Formula	Symmetry	Case	Functional	Remark	Result	experiment
CuAu-ordered copper indium disulfide	P-4m2, no. 115	-0.5% biaxial strain parallel to (001)	DFT (PBEsol)	-	energy relative to the unstrained structure 0.250 meV/atom; average in-plane normal stress (+ tensile, − compressive) -0.390 GPa	-
ZrTiRu	I4mm, no. 107	-	PET-OMat-S (machine-learned potential)	-	formation energy from the elements -0.43 eV atom⁻¹	-
ordered SnSe0.8Te0.2	R-3m, no. 166	-	mTASK	doubtful: the gap is so narrow that the bands may be crossed or inverted	calculated direct gap Eg,dir 0.118 eV	SnSe0.8Te0.2 (alloy, Pnma): optical gap = 0.6 eV (298 K, Te content approximately 20%, near solubility limit)
ScZnNiIn	F-43m	-	DFT (PBEsol)	-	elastic modulus C44 70.57 GPa; direction-averaged ωp 4.230 eV; mean ρ0 × λ over crystal directions 13.79 10⁻¹⁶ Ω m²; polycrystalline Poisson's ratio ν (Hill average) 0.329; polycrystalline longitudinal sound velocity 4.740 km s⁻¹; transverse elastic wave velocity in the polycrystal 2.392 km s⁻¹	-
Al5BiAs2Se3	Pmm2, no. 25	-	PBEsol+D3(BJ)	-	calculated energy band gap 0.41 eV	-
ZnO	F-43m	+2.4% uniaxial strain along [001], other dimensions held	r2SCAN meta-GGA	-	energy relative to the unstrained structure 3.689 meV/atom; axial stress under uniaxial loading (tensile positive) 4.148 GPa	-
Sc4As3S	Cmmm, no. 65	-	DFT (PBEsol)	-	D(E) averaged from about 0.4 eV below to about 0.4 eV above EF 0.259 states/eV per atom	-
Pb2Zn5S5Te2	R3m, no. 160	-	r2SCAN meta-GGA	-	average volume per atom 25.9 Å^3/atom	-
anti-K2NiF4-type Ca4Sb2O	-	-	SCAN	-	average volume per atom 25.5 Å^3/atom	volume = 25.53 Å³/atom (diffraction)
ordered Cd0.25Mg0.75S0.5Te0.5	Pm, no. 6	-0.75% biaxial strain parallel to (001)	r2SCAN meta-GGA	without LO-TO splitting	ω_max(Γ) 351 cm-1	-
Be2Pb2BiSb3	C2, no. 5	-	r2SCAN meta-GGA	-	formation energy from the elements 0.09 eV atom⁻¹	-
Zr2Ga	P63/mmc, no. 194	-	r2SCAN meta-GGA	-	ρ_calc 6.993 g/cm^3; average distance from each atom to its closest neighbor 2.846 Å; a 4.861 Å; lattice parameter c 5.853 Å; average of the 11 shortest interatomic distances from the Ga site 3.024 Å	-